DFT results

Cd2La2CuAgP4 (Cm, monoclinic); DFT-PBEsol (remark: without LO-TO splitting); highest Γ-point phonon frequency 311 cm-1
HfZrPt2S8 (C2/m, monoclinic); r²SCAN+D3(BJ); enthalpy of formation -1.20 eV/atom
Au2Ag3 (C2/m, monoclinic); DFT (LDA) (remark: without LO-TO splitting); highest Γ-point phonon frequency 181 cm-1
MgLa2SnO6 (R-3); DFT (r2SCAN); lattice parameter a 5.708 Å; cell parameter along the c axis 13.71 Å; ρ 6.656 g/cm³; average nearest-neighbour interatomic distance 2.120 Å
AgSbS (C2/m, monoclinic), at p = 1.5 GPa; HSEsol (remark: doubtful: this method may have relaxed the cell to another structure than the given one); calculated smallest direct gap 0.789 eV
fct CoPt, +2% [001] uniaxial strain; DFT (r2SCAN); volume per atom 13.5 Å³ per atom [experiment: unstrained CoPt (P4/mmm): volume = 13.34 Å³/atom (diffraction)]
BaAuGaGe2 (I-4m2, tetragonal); DFT-PBEsol; volume per atom 22.1 Å³ per atom
WNi6Zn (P4/mmm), +1% biaxial strain in the (001) plane; hybrid DFT (HSE06); lowest zone-center optical phonon frequency (negative if imaginary) 127.1 cm-1
Cu3Sn (Immm, orthorhombic); DFT-PBEsol; density of states N(E) averaged over approximately EF ± 0.4 eV 0.254 states/eV per atom
Ta2W (I4/mmm, tetragonal); EAM (force field); volume per atom 17.2 Å³ per atom
TiPd5P (P4/mmm, tetragonal); HISS; density of states N(E) averaged over approximately EF ± 0.2 eV 0.377 states/eV per atom
Ca3La3As2PS3 (Cm, monoclinic); HISS; longitudinal acoustic velocity (polycrystalline average) 5.227 km s⁻¹; speed of sound (shear waves, polycrystal) 3.086 km s⁻¹; Debye temperature from elastic constants 341.3 K
As2SSe2 (C2/m); vdW-DF2; volume per atom 27.7 Å³ per atom
V2WMoSi4 (Pmm2, orthorhombic); TPSS; volume per atom 13.8 Å³ per atom
hexagonal InGaO3 (P63/mmc), -0.8% biaxial strain in the (11-20) plane; hybrid DFT (HSE06); calculated bandgap energy 3.29 eV [experiment: unstrained InGaO3 (β-Ga2O3 type, C2/m): band gap = 3.3 eV (approximate)]
Al3As2Sb (P3m1, trigonal); DFT (r2SCAN); directionally averaged hole effective mass (harmonic mean) 0.300 mₑ
Na2CdF6 (Fm-3m, cubic); hybrid DFT (HSE06) (remark: doubtful: a missing or small moment may come from starting with too little spin, or none); calculated bandgap energy 0.00 eV
Ge2MnTe4 (C2/m); DFT-PBEsol; density of states N(E) averaged over approximately EF ± 0.4 eV 0.445 states/eV per atom; spin polarization around the Fermi energy 18.45 %; VRH shear modulus G 14.91 GPa; Hill Young's modulus EH 39.94 GPa; highest phonon frequency at q = 0 for the cell used in the calculation 211.0 cm-1; largest single-site spin moment (m_max) 3.436 μ_B
orthorhombic V2O5 (Pmmn, orthorhombic), +1.5% [010] uniaxial strain; evGW0@r²SCAN; calculated bandgap energy 4.00 eV [experiment: unstrained V2O5 (orthorhombic, Pmmn): band gap = 2.24 eV (semiconducting state, below transition temperature)]
MgAl2O4 spinel (Fd-3m); DFT-PBEsol; average lattice thermal conductivity at 300 K 34.22 W/m·K; direction-averaged lattice contribution to the thermal conductivity at 300 K with every element isotopically pure 34.63 W/m·K [experiment: thermal conductivity = 14.6 W/(m K) (spinel, 300 K)]
SnTi3C2Ge2 (Pmm2, orthorhombic); DFT (r2SCAN) (remark: doubtful: it relaxed to a cell whose proportions differ from the given one's by over 8%); density of states N(E) averaged over approximately EF ± 0.2 eV 0.573 states/eV per atom
AcLaTl2Se3S (Pm, monoclinic); DFT-PBEsol; volume per atom 31.2 Å³ per atom
Ta4WRu3 (I4/mmm, tetragonal); DFT-PBEsol; density of states N(E) averaged over approximately EF ± 0.2 eV 0.822 states/eV per atom; VRH shear modulus G 93.98 GPa; Hill Young's modulus EH 252.8 GPa; elastic modulus C11 405.2 GPa; elastic modulus C12 197.8 GPa; elastic modulus C13 208.2 GPa
Al2S3 (C2/m); DFT-PBEsol; lowest zone-center optical phonon frequency (negative if imaginary) 107.4 cm-1; average lattice thermal conductivity at 300 K 3.162 W/m·K; direction-averaged lattice contribution to the thermal conductivity at 300 K with every element isotopically pure 3.167 W/m·K
SrPbC4N4S4 (C2, monoclinic), at the lattice parameters of BaPbC4N4S4; DFT (LDA); calculated bandgap energy 2.75 eV
LaTiO (P4/nmm, tetragonal); rVV10; volume per atom 18.2 Å³ per atom
Mn2OsSi (F-43m); DFT-PBEsol (remark: not the ground state; without LO-TO splitting); highest Γ-point phonon frequency 334 cm-1
cubic perovskite SrFeO3 (Pm-3m, cubic), +1.5% [001] uniaxial strain; hybrid DFT (HSE06) (remark: without LO-TO splitting); highest Γ-point phonon frequency 536 cm-1 [experiment: unstrained SrFeO3 (cubic perovskite, Pm-3m): highest zone-centre phonon = 559 cm⁻¹ (300 K, far-infrared ellipsometry)]
RbNaAg4Au2S4 (C2/m, monoclinic); SevenNet-l3i5 (machine-learned potential); volume per atom 30.8 Å³ per atom
V3Mo3N4 (P4mm, tetragonal); DFT-PBEsol; density of states N(E) averaged over approximately EF ± 0.2 eV 0.450 states/eV per atom
GeSi5C5Sn (P3m1, trigonal), at p = 5 GPa; DFT-PBEsol; density of states N(E) averaged over approximately EF ± 0.4 eV 0.127 states/eV per atom
VSSe (P63mc, hexagonal); r²SCAN+D3(BJ) (remark: without LO-TO splitting); highest Γ-point phonon frequency 382 cm-1